Computed values

Compound & Space group & Case & Functional & Remark & Calculated max. energy gap near E$_F$ [eV] & Calculated energy of the lowest unoccupied state relative to the highest occupied state [eV] & experimental value \\
\hline
potassium europium palladium oxide (KEuPdO$_3$) & C2/m & substitutional Hf impurity at the Eu site, 1 in 6 & r²SCAN & - & 0.320 & 0.000 & - \\
SnSb2Te4 & R-3m & Sc substituting for Sb, 1 in 8 & HSE & - & 0.860 & 0.860 & - \\
strontium vanadium oxide (Sr$_2$V$_2$O$_7$) & C2/m & - & LDA+U & - & 3.544 & 3.544 & Sr2V2O7 (P-1): band gap = 2.97 eV (powder, UV-visible absorption edge) \\
CsC$_2$O$_2$ & C2/m & - & HSE & doubtful: it relaxed to a cell whose proportions differ from the given one's by over 8% & 4.283 & 4.283 & - \\
gurimite (Ba$_3$V$_2$O$_8$) & - & - & PBE0-1/3 & - & 7.091 & 7.091 & optical gap = 3.57 eV (powder, diffuse reflectance edge) \\
Zr2Br3Cl3 & P-62m & neutral Zr vacancy, 24-atom cell & BEEF-vdW & - & 1.201 & 1.201 & - \\
MgAc2NiO6 & Fm-3m & - & Hartree-Fock & - & 11.01 & 11.01 & - \\
sodium lithium beryllium arsenide (NaLiBe$_2$As$_2$) & P$\bar{3}$m1 & neutral As on the Be site, 54-atom cell & DFT-LDA & - & 0.918 & 0.000 & - \\